Crystal  Space group  Case  Functional  Remark  Computed energy band gap [eV]  measured
ordered Cd₀.₅Zn₀.₅Sn₀.₅Ge₀.₅O₂  Pm  +4.5% shear strain between [010] and [001]  optB86b-vdW  -  0.53  -
HfZr₄Cu  P4/mmm  on the lattice of HfZr4Ag  LDA+SOC  -  0.00  -
GaAl4P2As3  I-4m2  -0.75% uniaxial strain along [110]  HISS  -  2.37  -
MoBr₆  R3̄  at 4 GPa  PBEsol+DMFT  -  0.00  -
V2MoRu  P4/mmm  on the lattice of Nb2MoRu  r²SCAN  -  0.00  -
TiSi2-type RuAl₂  -  -  mBEEF  -  0.17  band gap = 0.3 eV (polycrystal, 95% dense, Arrhenius fit of resistivity above 500 K)
ordered Al₀.₅In₀.₅As₀.₂₅Sb₀.₇₅  C2  -  rSCAN  -  0.82  -
BaTaO₃  P4/mmm  -  r2SCAN+D3(BJ)-ATM  -  0.00  -
ordered Mg₀.₄Zn₀.₆Se  R3m  -  GW (G0W0@r2SCAN)  -  2.96  -
CaMgGe  P6₃/mmc  on the lattice of CaZnGe  HISS  doubtful  0.58  -
Ba₂CuZn  R3m  at 1.5 GPa  r2SCAN+D3(BJ)  -  0.00  -
SiSbSe₃  R3̄  -  HISS+SOC  -  0.89  -
Sc2S  P4/nmm  -  vdW-DF2  -  0.00  -
CsLiZnF₆  P312  on the lattice of CsLiHgF6  PBEsol+D3(BJ)  -  0.00  -
PrGaSe₂  Pm  -  GGA-PBEsol  -  0.00  -
CaSr2Br6  R-3m  -  r²SCAN  -  5.05  -
ordered Mg₀.₂Zn₀.₈Se₀.₂Te₀.₈  Imm2  -1.2% uniaxial strain along [001]  TASK  -  2.74  -
BaAgAuSe₂  Cmme  -  HSE  -  1.47  -
ordered Cs₀.₂₅K₀.₂₅Rb₀.₅MgP  I4mm  -  HSE  -  2.29  -
Mg₃Zr₂TiPd₆  Immm  -  HISS  -  0.00  -
ordered Cs₀.₅Rb₀.₅AuO₂  Amm2  at 1 GPa  DD-r2SCANH  -  4.75  -
LiZn₂AlSe₄  I4̄2m  -  HISS  -  3.58  -
Li₂NaTaS₄  P4̄2m  -  PBEsol0  -  4.83  -
ordered Ga₀.₅Al₀.₅Te  P6̄m2  -  r²SCAN  -  0.95  -